Formula; Symmetry; Case; experiment; Functional; Remark; Result
N1 S1 Se2 Tl3; Cm; -; -; r2SCAN meta-GGA; doubtful: it includes the strain energy of another functional's geometry; enthalpy of mixing ΔH_mix from the R3m end members Tl3NSe3 and Tl3NS3 -0.784 meV/atom
Ge3 Pd1 Pt5; Amm2; -; -; GGA-PBE; -; atomic volume 16 Å³ per atom
Mo1 S1 Se1; P-6m2; point defect Nb(Mo) (next to 6 S), 1 in 8; -; vdW-DF-cx; doubtful: it includes the strain energy of another functional's geometry; substitution energy -0.8 eV
SnO; Pmn21; sheet, 1 layer; SnO (P4/nmm): electron affinity 3.8 eV (printed film about 4 nm thick, UPS); PBEsol+D3; doubtful: it relaxed to a cell whose proportions differ from the given one's by over 8%; conduction band minimum below the vacuum level 3.1 eV
Ge1 Pt2 Si1; Pmc21; (010) surface plane, 12.2 Å film; -; GGA-PBE; -; specific surface energy 1.6 J m-2
Mo; Im-3m; -; volume 15.59 Å³/atom (diffraction); rSCAN; -; atomic volume 16 Å³ per atom
alpha-silicon nitride; -; point defect Se(N) (site 1 of 4), 1 in 16; -; GGA-PBE; -; "net spin magnetisation per cell 1 μB; maximum site-projected spin moment 0.181 μB"
Hg2 Mg1 Te3; I-4m2; (100) surface plane, 9.2 Å film; -; HSE06@PBE; -; conduction band minimum below the vacuum level 3.9 eV